[HSE06 with spin-orbit coupling] HgAlSbTe [Pmm2]: spin splitting at the conduction edge in HSE06 = 44 meV, linear coefficient of the conduction edge's spin splitting in HSE06 = 2.45 eV Å, share of Rashba's pattern in the conduction edge's spins in HSE06 = 53 %, share of the conduction edge's spins on one axis in HSE06 = 100 %, overall share of the conduction edge's spins on one axis in HSE06 = 100 %, valley splitting of the valence edge in HSE06 = 0.000 meV
[PBEsol, with the gap widened to HSE06's] β-NaFeO2-type magnesium tin nitride: electronic permittivity with the gap widened to HSE06's = 5.2, static permittivity with the gap widened to HSE06's = 9.3
[r²SCAN+rVV10] K2SrTe [I4/mmm, No. 139]: bulk modulus = 7 GPa
[phonons alone in r²SCAN, at 300 K] LiC6 [P6/mmm, No. 191]: mean free path of electrons at 300 K in r2SCAN = 40.3 nm
[r2SCAN] GaAl3O6 [R3]: volume = 8.8 Å³/atom
[r2SCAN] quartz-type boron phosphate [P3121, No. 152]: electronic permittivity by r2SCAN = 2.71; vs experiment: BPO4 (tetragonal I-4): electronic permittivity = 2.7 (single crystal, in the basal plane, 300 K, FTIR reflectivity)
[r²SCAN+rVV10] BaBiO2Br [Pnma, No. 62]: net magnetic moment = 0.00 μB/atom
[r2SCAN] Ti4NbCN4 [R3m, No. 160]: bulk modulus = 295 GPa
[r2SCAN] Be2(BO3)(OH) [Pbca]: bulk modulus = 80 GPa
[HSE06] calcium stannate [R-3, No. 148]: lattice thermal conductivity along a at 300 K by the Boltzmann equation in HSE06 = 13.37 W/(m K), lattice thermal conductivity along b at 300 K by the Boltzmann equation in HSE06 = 13.37 W/(m K), lattice thermal conductivity along c at 300 K by the Boltzmann equation in HSE06 = 9.15 W/(m K), free path beyond which half of the heat is carried at 300 K by the Boltzmann equation in HSE06 = 68.9 nm, mean lattice thermal conductivity with one isotope of each element at 300 K by the Boltzmann equation in HSE06 = 12.15 W/(m K), share of the heat-carrying phonons' scattering that is by four-phonon collisions at 300 K by the Boltzmann equation in HSE06 = 3.1 %; vs experiment: CaSnO3 (Pnma): thermal conductivity = 0.0327 W/(cm K) (ceramic, 318.7 K, sample density 5.08 g/cm3, water absorption 0.57%, longitudinal heat flow)
[strained cells' levels (r²SCAN, without spin-orbit coupling)] I-copper tungsten selenide, temperature: 900, bands: hse06, carriers: electrons, doping: 19: electrons' deformation potential = 1.4 eV
[DD-RSH-CAM] wurtzite beryllium sulfide: calculated excess of the least direct gap over the band gap by DD-RSH-CAM = 1.56 eV
[HSE06, of the electrons alone, at long wavelengths] BaC2O5 [Pc]: birefringence = 0.189, refractive index = 1.558
[HSE06] betaII-lithium orthovanadate: calculated least direct gap = 5.81 eV; vs experiment: optical gap = 3.87 eV (single crystal, UV-visible transmission edge)
[r²SCAN+rVV10] KGeSb [R-3m, No. 166]: formation energy = -0.34 eV/atom
[r²SCANh] Cu4InB6Se6 [R-3, No. 148]: calculated least direct gap = 1.11 eV, density = 4.70 g/cm³, energy above competing phases = 74 meV/atom
[r²SCAN+rVV10] In2Al3BiSb4 [R3m, No. 160], (01-12) slab (remark: may be polar): surface energy = 0.67 J/m2
[r²SCAN+rVV10] MgAl3SiP5 [C2221], (501) surface: surface energy = 1.12 J/m2
[HSE06 with spin-orbit coupling where it matters, at 300 K] Be3H2F4 [C2]: density-of-states mass of the holes in HSE06 = 6.94 mₑ
[r²SCAN+rVV10] In5Pb2Te2 [P4/nmm]: formation energy = -0.19 eV/atom
[r2SCAN] SiS2 [I-42d], (112) surface (remark: may be polar): surface energy = 0.49 J/m2
[r2SCAN] LiB12 [I-42m, No. 121], spin-orbit: if heavy: logarithmic mean energy of the phonons that couple = 19.3 meV, London penetration depth without defects in r2SCAN, with any correction for spin-orbit coupling = 127 nm, coherence length without defects in r2SCAN, with any correction for spin-orbit coupling = 2 nm, spread of the superconducting gap over the Fermi surface in r2SCAN, with any correction for spin-orbit coupling = 20 %, product of λ and the phonons' mean square energy in r2SCAN, with any correction for spin-orbit coupling = 5818 meV²
[vdW-DF-cx] RuOBr2 [Immm]: density = 5.66 g/cm³, energy above competing phases = 5 meV/atom, states at Fermi level = 0.26 per eV per atom
[r2SCAN] SrBi2S4 [Pnma], no spin: formation energy = -0.96 eV/atom